| Compound | Space group | Case | Theory | Remark | Result | measured |
|---|---|---|---|---|---|---|
| BrCsI2Pb perovskite | P4/mmm | - | DFT-PBE | - | atomic volume 49 A^3/atom | BrCsI2Pb (P21/m): volume 48.16 Å³/atom (295 K, diffraction) |
| fcc Ca | Fm-3m | (110) surface, 9.6 Å film | DFT-PBEsol | - | geometric slab thickness excluding atomic radii 7.614 Å | - |
| Ge2STe | Pm | - | hybrid DFT (HSE06) | - | calculated energy of the lowest unoccupied state relative to the highest occupied state 0.059 eV | - |
| MoTaW(110) surface | I4mm | 9.0 Å thick film | DFT-PBE | - | DOS near EF (about ±0.2 eV) 0.745 states/eV per atom | - |
| Li4H8O4IBr2Cl | Pm | - | DFT-PBEsol | - | electron effective mass 0.38 m₀ | - |
| Cu | Fm-3m | (110) surface, 6.2 Å film | WC | - | calculated energy gap 0.0 eV | bulk Cu (Fm-3m): band gap 0 eV (a metal, no gap) |
| Al4AsGaSb4(010) surface | P1 | 4.3 Å thick film | HSE06@PBE | - | calculated minimum vertical band gap 2.084 eV | - |
| Mg4AsBr4Cl | P-6 | - | DFT (LDA) | - | E_form -1.4 eV atom⁻¹ | - |
| Pd4S(100) surface | P-42_1c | 5.1 Å thick film | DFT (r2SCAN) | - | DOS near EF (about ±0.2 eV) 0.952 states/eV per atom | - |
| Be2CdSeTe3Zn(010) surface | Cm | 10.3 Å thick film | DFT (LDA) | doubtful: it includes the strain energy of another functional's geometry | surface energy σ 0.5 J/m² | - |
| Zr2TiNb3 | P-6m2 | - | DFT-PBEsol | doubtful: the cell and its end members may not have kept one structure | mixing energy relative to ZrTi2 and ZrNb2 in the P-6m2 structure 16.36 meV atom⁻¹ | - |
| Na2O3Zn2 | P4_32_12 | chlorine at the oxygen position (4-fold site), substituted fraction x = 1/12 | DFT-PBEsol | - | calculated maximum bandgap in the neighbourhood of the Fermi energy 1.173 eV; calculated energy of the lowest unoccupied state relative to the highest occupied state 0.000 eV | - |
| CdZn2Te2Se | P3m1 | - | Stillinger-Weber (force field) | - | bulk modulus K 55 GPa | - |
| MgO3Si | C2/m | - | DFT-PBE | without LO-TO splitting | highest Γ-point phonon frequency 971 1/cm | MgO3Si (R-3): highest zone-centre phonon 802 cm⁻¹ (powder, 293 K, Raman spectroscopy) |
| F3Rh(11-20) surface | R-3c | 4.9 Å thick film | PET-MAD-S 1.6 (machine-learned potential) | - | surface energy σ 1.3 J/m² | - |
| GePt2Si(010) surface | Pmc2_1 | 12.0 Å thick film | DFT-PBEsol | - | average nearest-neighbor distance 2.413 Å; geometric slab thickness excluding atomic radii 10.61 Å; closest atom–atom distance 2.338 Å | - |
| cubic CdTe(110) surface | - | 20.6 Å thick film | PBE0@PBE | - | calculated minimum vertical band gap 2.460 eV | bulk CdTe (zincblende, F-43m): band gap 1.49 eV (298 K, direct) |
| corundum-type In2O3 | R-3c | germanium at the indium position, with 25% germanium | DFT (r2SCAN) | - | unit-cell parameter a 5.445 Å; c 14.41 Å; average of the 6 shortest interatomic distances from the doping site 1.971 Å; ΔV_atom/V_atom -3.877 % | - |
| AlSb | F-43m | (110) surface, 6.6 Å film | DFT-PBEsol | - | ionisation energy 5.0 eV | ionisation energy 5.22 eV ((110) face) |
| CdMg3 | - | thin film exposing the (10-11) face, thickness ≈ 7 Å | DFT-PBEsol | doubtful: the k-mesh, or the interpolation on it, may be too coarse | DOS near EF (about ±0.2 eV) 0.429 states/eV per atom | - |
| CHf | P6_3mc | - | DFT (r2SCAN) | doubtful: it includes the strain energy of another functional's geometry | E_form -0.6 eV atom⁻¹ | CHf (fcc metal sublattice, Fm-3m): formation enthalpy -208 kJ/mol (298 K) |
| face-centered cubic Co(001) surface | - | 19.4 Å thick film | DFT-PBE | - | surface energy σ 2.5 J/m² | Co (Fm-3m): mean surface energy 2.282 J/m² (high temperature, near melting point) |
| Sb4SeTe5(010) surface | Cm | 6.3 Å thick film | DFT (r2SCAN) | doubtful: it includes the strain energy of another functional's geometry | surface energy σ 0.3 J/m² | - |
| orthorhombic PtSi(001) surface | Pnma | 9.0 Å thick film | DFT (LDA) | - | calculated energy gap 0.0 eV | bulk PtSi (B31, Pnma): band gap 0 eV (a metal, no gap) |
| AgLiO | P-42m | neutral oxygen monovacancy (next to 2 Ag and 2 Li), 24 atoms/cell | DFT-PBE | - | average displacement of first-nearest-neighbor atoms away from the defect site -0.077 Å; maximum change in position of a host atom 0.205 Å | - |
| CsCl-type CsI | - | - | DFT-PBEsol | doubtful: it includes the strain energy of another functional's geometry | E_form -1.7 eV atom⁻¹ | formation enthalpy -351 kJ/mol (298 K, thermochemical tables) |
| Hg2Zn3S4Se | Imm2 | (010) surface, 4.0 Å film | DFT-PBEsol | - | E_vac − E_CBM 3.8 eV | - |
| 1T-PtSSe | - | two-dimensional structure, layer count 3 | DFT-PBE | doubtful | DOS near EF (about ±0.2 eV) 0.129 states/eV per atom | - |
| BiLiPd2 | Fm-3m | - | DFT-PBEsol | - | E_form -0.4 eV atom⁻¹ | - |
| phi-AgIn2 | - | - | DFT (r2SCAN) | - | DOS near EF (about ±0.4 eV) 0.363 states/eV per atom | - |
| Al3As4Ga2Sb | R3m | - | PBE+D3 | doubtful: the gap is so narrow that the bands may be inverted | orientationally averaged effective hole mass (harmonic average) 0.219 m₀ | - |
| GaInSe2 | Cm | - | HSE06@PBE | - | calculated minimum vertical band gap 1.122 eV | - |